Computed values

[HSE06] TaZrSi (space group P4/nmm): volume = 18 Å³ per atom
[PBEsol] Al2CoMn2Fe (space group I4/mmm): energy of mixing from FeCo3Al2 and FeMn3Al2 in the P4/mmm structure = 23.38 meV/atom, Poisson's ratio (Hill average) = 0.253, longitudinal speed of sound in a polycrystal = 6.990 km/s, transverse speed of sound in a polycrystal = 4.019 km/s, elastic Debye temperature = 587.0 K
[HISS+SOC] Ti2Se (space group P6_3/mmc): volume = 17 Å³ per atom [expt.: Ti2Se (Pnnm): volume = 16.46 Å³/atom (diffraction)]
[HSE06] PdTe (space group Cmcm): theoretical band gap = 0.0 eV [expt.: PdTe (NiAs type, P63/mmc): band gap = 0 eV (a metal, no gap)]
[HSE06] PdSeO4 (space group C2/c), +2.4% uniaxial strain along [100]: theoretical smallest direct gap = 3.500 eV
[PBEsol] KHBr2 (space group I4/mcm): mean electron mass = 0.34 electron masses
[mBEEF] Co2YSiAs (space group I4mm): volume = 15 Å³ per atom
[HSE06+BSE] Be2Li3NaS4 (space group Cm): binding energy of the lowest direct exciton = 0.410 eV, energy of the lowest bright exciton = 4.741 eV, refractive index at 589 nm with excitons = 2.349
[HSE06] Ag4PdSr (space group P-6m2), -3% biaxial strain in the (10-10) plane: theoretical band gap = 0.0 eV
[HSE06] Cd2ScGe (space group P4/mmm) (remark: without LO-TO splitting): top optical phonon = 214 cm⁻¹
[PET-OMat-S (machine-learned potential)] Pb8S3SeTe4 (space group R-3m): bulk modulus = 41 GPa
[r2SCAN] PtIr2 (space group P-3m1): elastic constant C13 = 206.4 GPa, elastic constant C33 = 577.2 GPa, elastic constant C44 = 149.0 GPa, Poisson's ratio (Hill average) = 0.293, longitudinal speed of sound in a polycrystal = 5.023 km/s, transverse speed of sound in a polycrystal = 2.719 km/s
[PET-OMat-S (machine-learned potential)] Co2Cu2Al (space group I4/mmm): energy of formation = -0.1 eV per atom
[r2SCAN] ferroelectric LN, +3.6% shear strain between [0001] and [1-100]: energy relative to the unstrained cell = 2.522 meV/atom, shear stress = 2.130 GPa
[PBEsol] carbon dioxide (CO2) (space group Cc) (remark: without LO-TO splitting): top optical phonon = 1206 cm⁻¹ [expt.: CO2 (alpha-CO2 (cubic), Pa-3): highest zone-centre phonon = 2344 cm⁻¹ (film, 65 K, infrared transmission spectroscopy)]
[r2SCAN] Ti4CuAg (space group Cmmm): energy of formation = -0.1 eV per atom
[PBEsol] Bi2SbS (space group R-3m): density = 8.595 g/cm³, mean distance to the nearest neighbour = 2.997 Å, lattice constant a = 4.458 Å, lattice constant c = 19.26 Å, mean distance from the Sb site to its 6 nearest neighbours = 3.113 Å
[r2SCAN] RhAsSe (space group P2_13): volume = 18 Å³ per atom
[r²SCANh] Sc2BAlN4 (space group P3m1): theoretical band gap = 3.6 eV
[PBEsol] Ga2AlPt3Y6 (space group C2): longitudinal speed of sound in a polycrystal = 3.965 km/s, transverse speed of sound in a polycrystal = 1.912 km/s, elastic Debye temperature = 227.5 K
[r2SCAN] TiTa2C2 (space group Immm): resistivity at 300 K = 25 μΩ cm
[OFR2] InGaAl2N3Sb (space group Pm): theoretical band gap = 0.0 eV
[PBEsol] Bi3Al3Cd3SeS2 (space group Cm): volume = 29 Å³ per atom
[MVS] MnPt (space group P4/mmm), +1.6% uniaxial strain along [001]: net moment = 0.0 μB per atom
[LDA] B3As2Sb (space group P-4m2): volume = 15 Å³ per atom
[HISS] Bi2Sr3Se4Te2 (space group R-3m), on the lattice of Sr3Bi2S4Te2: theoretical smallest direct gap = 1.338 eV
[HSE06] BaSr3Si8 (space group R32) (remark: doubtful: it includes the strain energy of another functional's geometry): energy of mixing from BaSi2 and SrSi2 in the P4332 structure = 2.185 meV/atom
[SOGGA] RuPbTeO6 (space group P312): volume = 14 Å³ per atom
[GFN1-xTB (tight binding)] TiSi4C5 (space group P3m1): volume = 11 Å³ per atom
[HSE06] ZnLiRbF6 (space group P312) (remark: without LO-TO splitting): top optical phonon = 472 cm⁻¹
[r2SCAN] Ga2Mg2PN (space group Imma): mean distance from P to its nearest neighbour = 2.276 Å
[SOGGA11] Ga2ZnTi (space group C2/m): density of states within about 0.4 eV of the Fermi level = 0.356 states/eV per atom